{"compound": "ilmenite SnZnO3", "method": "PBEsol+D3(BJ)", "calculated minimum vertical band gap [eV]": 1.401, "measured": "band gap 3.7 eV (powder, optical absorption)"}
{"compound": "NbTaO5", "space_group": "Pm", "method": "HSE06@PBE", "calculated minimum vertical band gap [eV]": 4.225}
{"compound": "AlTlO2", "space_group": "Fd-3m", "method": "HSE06@PBE", "calculated minimum vertical band gap [eV]": 3.747}
{"compound": "wurtzite ZnO", "system": "under 5 GPa pressure", "method": "HSE06@PBE", "calculated minimum vertical band gap [eV]": 2.543, "measured": "ZnO (P63mc) at ambient pressure: band gap 3.44 eV (0 K, direct)"}
{"compound": "GeInSb3S7", "space_group": "P3m1", "system": "constrained to the GeBiSb3S7 lattice", "method": "optB86b-vdW", "calculated minimum vertical band gap [eV]": 0.643}
{"compound": "ordered Cd0.25Zn0.75S", "space_group": "P3m1", "system": "+1% biaxial strain parallel to (0001)", "method": "hybrid DFT (HSE06)", "calculated minimum vertical band gap [eV]": 2.834, "measured": "Cd0.25Zn0.75S (alloy, P63mc): band gap 3.2 eV (film, optical absorption)"}
{"compound": "ordered Mg0.25Cd0.5Hg0.25Te", "space_group": "Pm", "system": "-1.5% [010] uniaxial strain", "method": "HSE06@PBE", "calculated minimum vertical band gap [eV]": 1.387}
{"compound": "β-PtI2", "space_group": "P21/c", "system": "+1.5% shear strain between [100] and [010]", "method": "PBE0@PBE", "calculated minimum vertical band gap [eV]": 2.419}
{"compound": "HfTiO4", "space_group": "Pmmm", "system": "+1% biaxial strain in the (001) plane", "method": "DFT-PBEsol", "calculated minimum vertical band gap [eV]": 1.911}
{"compound": "HfCl4", "space_group": "P2/c", "system": "+1.5% biaxial strain in the (001) plane", "method": "GLLB-SC", "calculated minimum vertical band gap [eV]": 6.452}
{"compound": "beta-SrCN2", "space_group": "R-3m", "method": "HSE06@PBE", "calculated minimum vertical band gap [eV]": 5.279}
{"compound": "rock-salt RbBr", "space_group": "Fm-3m", "method": "DFT-PBEsol", "calculated minimum vertical band gap [eV]": 4.194, "measured": "band gap 7.4 eV (rocksalt)"}
{"compound": "SnHfSr2O6", "space_group": "Fm-3m", "method": "DFT-PBE", "calculated minimum vertical band gap [eV]": 3.782}
{"compound": "ordered Mg0.25Zn0.75O", "space_group": "Amm2", "system": "uniaxial [001] strain of +2.25%, laterally clamped", "method": "GW (G0W0@PBE)", "calculated minimum vertical band gap [eV]": 2.525, "measured": "Mg0.25Zn0.75O (alloy, P63mc): band gap 3.83 eV (film, optical absorption)"}
{"compound": "ordered Cd0.5Zn0.5Se", "space_group": "R3m", "method": "r2SCAN+D3(BJ)", "calculated minimum vertical band gap [eV]": 1.234, "measured": "Cd0.5Zn0.5Se (alloy, F-43m): band gap 2.1 eV (experimental value quoted from Adachi's 2009 compilation)"}
{"compound": "TiMg4SiO8", "space_group": "F-43m", "method": "PBE0+D3(BJ)-ATM", "calculated minimum vertical band gap [eV]": 7.310}